Calculated properties

- In2HfTaSi2 (P-3m1), on the lattice of In2HfZrSi2: DFT (PBE) mean distance to the nearest neighbour 2.808 Å, mean distance from the Ta site to its 14 nearest neighbours 3.077 Å
- IrCu (C2/m): SevenNet-l3i5 (machine-learned potential) lowest optical phonon at the zone centre (negative if imaginary) -26.02 cm⁻¹
- GeSSe (P3m1): optB88-vdW lowest optical phonon at the zone centre (negative if imaginary) 129.1 cm⁻¹
- TbNiSb (F-43m): DFT-LDA lattice constant a 6.218 Å, density 9.374 g/cm³, mean distance to the nearest neighbour 2.693 Å; vs lab value: a = 6.304 Å (MgAgAs type (half-Heusler))
- FePO4 (Cmcm), FM ordering: rSCAN net magnetic moment 0.83 μB/atom
- ordered Ga0.5Al0.5P (P3m1), ε = -3% along [11-20], all other strain components zero: r2SCAN meta-GGA energy relative to the unstrained cell 10.04 meV/atom, uniaxial stress, positive in tension -5.372 GPa
- Zr3TiO8 (Amm2): DFT (PBEsol) volume 10.8 Å³/atom
- MgLaScO4 (I4mm): DFT (PBEsol) calculated band gap 2.74 eV
- VAsO5 (P2_1/c): PBE+U volume 13.9 Å³/atom; vs lab value: volume 11.92 Å³/atom (298 K, diffraction)
- LiNbO3-type MgSiO3, biaxial ε_∥ = -1.2%, (0001) plane: RPBE hole mass (harmonic mean over directions) 1.792 m_e
- NaSrIn3P4 (P-43m): MACE-MPA-0+D3(BJ) (machine-learned potential) longitudinal speed of sound in a polycrystal 4.146 km/s, transverse speed of sound in a polycrystal 1.654 km/s, elastic Debye temperature 185.1 K
- Ru2PdIrSi2 (P-6m2): DFT (PBE) formation energy -0.28 eV/atom
- Ir3Co3Al2 (P-6m2): r2SCAN meta-GGA net magnetic moment 0.86 μB/atom
- In2BNAs2 (P3m1), under 4.5 GPa: DFT-LDA volume 18.4 Å³/atom
- ordered Sn0.5Ge0.25Si0.25O2 (Cmmm): DFT (PBEsol) lowest optical phonon at the zone centre (negative if imaginary) 120.5 cm⁻¹, mean electronic relative permittivity 4.353
- ordered CoGe0.25Si0.75 (P2_1): SevenNet-l3i5 (machine-learned potential) bulk modulus 187 GPa
- LiNbO3 (C2/m), +2% biaxial strain in (001), no Poisson relaxation: DFT (PBE) energy relative to the unstrained cell 7.267 meV/atom, mean in-plane stress, positive in tension 4.614 GPa
- Cr4Sn2O9F2 (C2/m): PBE+U volume 12.2 Å³/atom
- rock-salt GeS (Fm-3m): DFT (PBEsol) (remark: doubtful: it includes the strain energy of another functional's geometry) formation energy -0.29 eV/atom; vs lab value: GeS (Pnma): formation enthalpy -69 kJ/mol (298 K)
- PtTe (R-3m): PBE+D3(BJ) volume 22.3 Å³/atom; vs lab value: volume 22.65 Å³/atom (diffraction)
- ordered Cd0.5Hg0.5S0.5Te0.5 (P4/mmm), in the unit cell of PbHgSTe: r2SCAN+SOC (remark: doubtful) density of states within about 0.2 eV of the Fermi level 0.208 states/eV per atom, mean Fermi velocity 8.498 10⁵ m/s
- ordered Hg0.25Zn0.75S (P-4m2): r2SCAN meta-GGA calculated band gap 1.56 eV
- CoCuAl2 (P4/mmm): DFT (PBEsol) volume 12.0 Å³/atom
- ordered Hg0.5Mg0.5S (P6_3mc): GW (G0W0@PBE) calculated band gap 1.43 eV
- ordered In0.25Ga0.75Se (P3m1): PET-OMat-S+D3(BJ) (machine-learned potential) formation energy -0.52 eV/atom
- ordered ZrSn0.5Si0.5O4 (Pmmm): LAK calculated smallest direct gap 2.340 eV
- Ga3P2As (P3m1): r2SCAN meta-GGA calculated smallest direct gap 1.474 eV
- TiSnSe4, atomically thin sheet, in-plane ε_xx = ε_yy = -0.75%: DFT (PBEsol) density of states within about 0.2 eV of the Fermi level 0.200 states/eV per atom, energy relative to the unstrained cell 1.163 meV/atom, mean in-plane stress, positive in tension -0.603 N/m
- ordered Hf0.75Zr0.25O2 (I-42m), biaxial ε_∥ = +2%, (001) plane: DFT (PBE) strain normal to the (001) plane -0.725 %
- fluorite PrO2: DFT (PBEsol) lowest optical phonon at the zone centre (negative if imaginary) 291.1 cm⁻¹
- C (R-3m): DFT-LDA volume 8.8 Å³/atom; vs lab value: C (Fd-3m): volume 5.67 Å³/atom (293 K, diffraction)
- WTe2, atomically thin sheet: SCAN calculated smallest direct gap 1.212 eV